| crystal | symmetry | case | theory | remark | result | lab value |
|---|---|---|---|---|---|---|
| S | Cmcm, no. 63 | P = 4 GPa | LDA | without LO-TO splitting | highest Γ-point phonon frequency 718 cm^-1 | S (Fddd) at ambient pressure: highest zone-centre phonon = 476.8 cm⁻¹ (vibrational spectroscopy below 20 K) |
| CuGa2AsTe2 | I-4m2, no. 119 | - | r2SCAN | - | mh* (harmonic average over directions) 0.112 m0 | - |
| Pt3Al | Pm-3m | +1.6% biaxial strain in the (110) plane | MEAM (force field) | without LO-TO splitting | highest Γ-point phonon frequency 366 cm^-1 | - |
| Sr2RuInO6 | Fm-3m | - | HSE06 | not the ground state | calculated E_gap 2.40 eV | - |
| Ag3Cu | Pm-3m, no. 221 | - | r2SCAN | doubtful | average Fermi velocity 10.41 10⁵ m/s | - |
| Rb2MgGeTe4 | I-42m, no. 121 | +0.8% equibiaxial strain in (100) | MACE-MPA-0 (machine-learned potential) | - | atomic volume 38.2 Å3/atom | - |
| Nb5Hf | C2/m, no. 12 | -1% [100] uniaxial strain | PBEsol | without LO-TO splitting | highest Γ-point phonon frequency 198 cm^-1 | - |
| InGaS2 | R3m | -2% biaxial strain in the (0001) plane | r²SCAN+D4 | - | atomic volume 23.3 Å3/atom | - |